Calculated properties

Calculations on the (010) surface of SiC (Cm) (7.4 Å film) with r2SCAN yield a work function of 5.1 eV. Experimentally, SiC (phase not stated) has a work function of 3.5 eV (thermionic emission).
Calculations on a slab model of the (010) surface of Au3 In2 Sn1 (thickness t ≈ 8 Å (ordered-cell indices), Ag substitution at the outermost In sites) with PBEsol yield a work function of 4.5 eV.
Calculations on the (11-20) surface of Au3In3BiSb2 (P3m1) (9.3 Å film) with HSE06 yield a work function of 4.3 eV.
Calculations on the Au3 Cu7(100) surface (C2/m, no. 12) (d_slab = 6.6 Å) with HSE06 (remark: doubtful) yield a work function of 4.6 eV.
Calculations on the Ga1 In5 Y6(010) surface (Cmmm, no. 65) (d_slab = 15.6 Å) with PBEsol yield a work function of 3.8 eV.
With OFR2, we obtain for the Ga2 La1 Pd2(100) surface (P4/nmm, no. 129) (d_slab = 4.4 Å) a work function of 3.9 eV.
Calculations on the B6 Hf1 Sc2(10-10) surface (P6/mmm, no. 191) (d_slab = 9.4 Å) with PBEsol yield a work function of 3.8 eV.
Calculations on the (100) surface of V5Ge (Cmmm) (10.3 Å film) with r2SCAN yield a work function of 4.9 eV.
Calculations on the (010) surface of Hf2Co2Zn (Immm) (10.3 Å film) with PBEsol yield a work function of 4.3 eV.
With MS-B86bl, we obtain for a nanosheet of Se10 Ta4 W1 (Cm, no. 8) (layer count 2) a work function of 5.2 eV.
With r2SCAN, we obtain for the (100) surface of Ti5In2Sb (I4/mmm) (4.1 Å film) a work function of 4.1 eV.
Calculations on the (110) surface of ScRhCuAl (F-43m) (13.1 Å film) with HISS yield a work function of 4.0 eV.
With r2SCAN+SOC, we obtain for the (110) surface of AgCu2GaS4 (Pmn21) (9.7 Å film) a work function of 5.9 eV.
Calculations on the (001) surface of Ir2RhAl8 (Immm) (17.1 Å film) with HSE12s yield a work function of 4.8 eV.
With HISS, we obtain for the (010) surface of ZrNbNiP (P21/m) (3.6 Å film) (remark: doubtful) a work function of 3.3 eV.
Calculations on the vanadium monoxide(100) surface (P4/nmm, no. 129) (d_slab = 4.2 Å) with PBEsol yield a work function of 3.6 eV.
Calculations on the 1T-palladium diselenide(11-20) surface (P-3m1, no. 164) (d_slab = 3.8 Å) with LDA yield a work function of 4.8 eV. Measurements on PdSe2 (puckered pentagonal layered, Pbca) find a work function of 4.88 eV (film, 20 layers, Kelvin probe force microscopy).
Calculations on a slab model of the (001) surface of Nb2 Ta1 (thickness ≈ 10 Å, V substituted for the outermost Nb) with r2SCAN yield a work function of 3.5 eV.
Calculations on the (100) surface of CaNi3Sb2 (C2/m) (7.1 Å film) with LDA yield a work function of 4.2 eV.
With r2SCAN, we obtain for a slab model of the (110) surface of Ir8 Ru1 (t_film ≈ 12 Å, surface ∥ parent {100}_cubic) a work function of 5.6 eV.
Calculations on the Ru2 Si2 Yb1(100) surface (I4/mmm, no. 139) (d_slab = 6.2 Å) with HSEsol yield a work function of 4.4 eV.
Calculations on a slab model of the (10-11) surface of aluminum diboride (approximately 10 Å thick) with HSE06 (remark: doubtful) yield a work function of 4.3 eV.
With HISS+SOC, we obtain for the Hf1 Pt1 Ru1 Si2(100) surface (I-4m2, no. 119) (d_slab = 3.9 Å) a work function of 4.6 eV.
Calculations on the Nb1 Pd4 Pt1(100) surface (Cmmm, no. 65) (d_slab = 3.9 Å) with PBEsol yield a work function of 5.0 eV.